Simulation summary

We ran HSE06 hybrid DFT on α-germanium nitride and found that its calculated E_g is 3.8 eV.

We ran HSE06 hybrid DFT on K4SrU3O12 [Im-3m, cubic] and found that its calculated E_g is 4.0 eV.

We ran DFT (PBEsol) on BaMg2Ag4Ge2 [P4/mmm, tetragonal] and found that its calculated E_g is 0.0 eV.

In experiments on YPtSb (F-43m), the band gap is 0.16 eV (high-temperature resistivity). We ran r2SCAN meta-GGA on YPtSb [P63mc] and found that its calculated E_g is 0.0 eV.

When NaCaTi2VSiO10 [C2, monoclinic] is calculated with GW (G0W0@r2SCAN), the calculated E_g is 4.9 eV.

In the lab, Ba2OTe (P4/nmm) shows an optical gap of 3.0 eV (approximate value). When Ba2OTe [P4/nmm, tetragonal] is calculated with HSE06 hybrid DFT, the calculated E_g is 2.6 eV.

We ran HSE06 hybrid DFT on calcium azide (Ca(N3)2) [C2/c, monoclinic] and found that its calculated E_g is 5.0 eV.

We ran HSE06 hybrid DFT on Na2Al2Sb2O7 [P-3m1, trigonal] and found that its calculated E_g is 4.2 eV.